SnZn2GeN4 (Pmn21), temperature: 300, mass of: Ge, mass: 118.7 | Boltzmann equation in r²SCAN, with Ge's mass set to 118.7 | off-diagonal share of the phonon thermal conductivity at 300 K from r2SCAN Boltzmann transport with one atomic species assigned a different mass 0.0 % | 4-phonon to total scattering rate ratio τ_4ph⁻¹/τ_tot⁻¹ for heat-carrying modes with one element's mass rescaled (phonon BTE, r2SCAN, 300 K) 4 % | mean free path above which phonons carry half of the heat at 300 K (Boltzmann transport equation, r²SCAN, altered mass for one element) 336.8 nm
2H-CuYO2 (P63/mmc) | PBEsol, on the structure from HSE06 | PBEsol high-frequency dielectric constant 5.03
PaPS (P21/c) | HSE06 with spin-orbit coupling | offset of the lowest direct bandgap above the fundamental bandgap (HSE06 hybrid functional with spin–orbit interaction) 0.08 eV | HSE06 energy gap without minus with spin-orbit interaction 0.01 eV
WBeO4 (I41/amd) | an independent-particle absorption spectrum (r²SCAN, shifted to HSE06's gap) (remark: by direct transitions alone, 0.19 eV above the indirect gap) | photon energy at α = 1 × 10⁴ cm⁻¹ 3.80 eV
TlZr2N (P63/mmc) | r²SCAN | enthalpy of formation -1.1 eV atom⁻¹
Ti2AlB2 (Cmmm) | r²SCAN | enthalpy of formation -0.8 eV atom⁻¹
half-Heusler SnNiTi | HSE | calculated min. direct gap 1.59 eV
Pd3Pb2Se2 (R-3m) | GGA-PBEsol | constant-volume pressure rise per kelvin at 300 K from DFT-PBEsol 3.36 MPa/K
trigonal Ga2FeS4 | r²SCANh | r2SCANh band gap 1.56 eV | r²SCANh direct–fundamental gap difference 0.00 eV
NaAlS2O8 (P-3) | PBEsol, harmonic | softest optical mode frequency at q = 0 in GGA-PBEsol (negative if unstable) -46 cm^-1 | highest Γ-point phonon frequency without LO-TO splitting (PBEsol) 1277 cm^-1 | lowest phonon frequency at cell-doubling q-points (PBEsol, negative if imaginary) -49 cm^-1 | largest imaginary phonon frequency from PBEsol (shown as negative, 0 if none) -49 cm^-1 | maximum phonon frequency (PBEsol) 1281 cm^-1
LiClF2 (C2/m) | r²SCAN | ion-clamped dielectric constant (r²SCAN) 2.74
BiLiOI2 (P4/nmm) | rev-vdW-DF2 | calculated density 6.33 g/cc | decomposition energy ΔEd (compound minus competing phases) 12 meV per atom
Li2TlInO4 (I-4m2) | r²SCAN | ε_inf 4.94 | lowest optical phonon frequency 105 cm^-1 | highest zone-centre vibrational frequency including the LO shift 621 cm^-1 | vibrational frequency of lithium moving in phase with its own copies 270 cm^-1
PtAuGa4 (P4/mmm) | r²SCAN | net magnetization 0.0 μ_B/atom
PbBa2 (I4/mmm) | r²SCAN+rVV10 | volume per atom 45 Å³ per atom
KSbS2 (C2/c) | HSE06 with spin-orbit coupling | offset of the lowest direct bandgap above the fundamental bandgap (HSE06 hybrid functional with spin–orbit interaction) 0.00 eV | HSE06 energy gap without minus with spin-orbit interaction 0.07 eV
MoTa2S6 (P3m1) | rev-vdW-DF2 | net magnetization 0.0 μ_B/atom
CaRbF3 (I4/mcm) | r²SCAN | net magnetization 0.0 μ_B/atom
vacancy-ordered double perovskite SnRb2Br6 (Fm-3m) | r²SCAN+rVV10 | volume per atom 33 Å³ per atom
KHCl2 (R-3m) | DD-r²SCANH | calculated band gap 9.2 eV
In4Cd5Ag2Se12 (P21) | r²SCAN+rVV10, averaged at 300 K | average effective mass of holes 1.66 m₀
CuZr2Sb3 (P-4m2) | a learned potential, at 300 K with vibrations, on a structure that the potential relaxed and DFT didn't | vibrationally corrected equilibrium volume at 300 K (machine learning interatomic potential) 21.81 Å³ per atom [expt.: volume = 22.51 Å³/atom (diffraction)]
Ce2N2Te (I4/mmm) | r²SCAN | enthalpy of formation -1.8 eV atom⁻¹
AlMgGe (P4/nmm) | r²SCAN | volume per atom 18 Å³ per atom